1. In2Al5P7 (space group R3m): GFN1-xTB (tight binding) average volume per atom 22.9 Å³ per atom
2. CoAl (space group R-3m), -1% equibiaxial strain in (0001): GGA-PBE average volume per atom 12.8 Å³ per atom
3. NbSiC2 (space group P3m1), under uniaxial strain of +1.5% in the [1-100] direction: CHGNet 0.3.0 (machine-learned potential) average volume per atom 12.3 Å³ per atom
4. Au4C3 (space group R-3m): DFT-LDA average volume per atom 13.8 Å³ per atom
5. fcc Pt: r²SCAN average volume per atom 15.4 Å³ per atom; vs experiment: volume = 15.08 Å³/atom (diffraction)
6. Mg2Zn3O5 (space group R-3m), at 3 GPa: GGA-PBE average volume per atom 9.8 Å³ per atom
7. Sr2CaZr3O9 (space group P4/mmm), at 4.5 GPa: CHGNet 0.3.0 (machine-learned potential) average volume per atom 14.3 Å³ per atom
8. Si4C3Ge (space group P63mc): PET-OMat-S (machine-learned potential) average volume per atom 12.8 Å³ per atom
9. VW2CN2 (space group P3m1), at 2 GPa: CHGNet 0.3.0 (machine-learned potential) (remark: doubtful: it relaxed to a cell whose proportions differ from the given one's by over 8%) average volume per atom 11.7 Å³ per atom
10. GeSiCSn (space group P3m1), +3.6% uniaxial strain along [0001]: GGA-PBEsol average volume per atom 18.8 Å³ per atom
11. rhombohedral KNbO3 (space group R3m): r²SCAN average volume per atom 13.0 Å³ per atom; vs experiment: KNbO3 (P4mm): volume = 12.98 Å³/atom (diffraction)
12. RuCo3Si4 (space group R3): GGA-PBE average volume per atom 11.6 Å³ per atom
13. SiO2 (space group C2/c): AM05 average volume per atom 15.8 Å³ per atom; vs experiment: volume = 17.22 Å³/atom (diffraction)
14. TiCo2Pd (space group P4mm): GGA-PBE average volume per atom 13.3 Å³ per atom
15. InOF (space group Fddd), -0.75% biaxial strain in the (010) plane: GGA-PBE average volume per atom 12.9 Å³ per atom; vs experiment: unstrained InOF (Fddd): volume = 12.48 Å³/atom (diffraction)
16. GdRu2Zn10 (space group Cmcm): PBE+U average volume per atom 16.0 Å³ per atom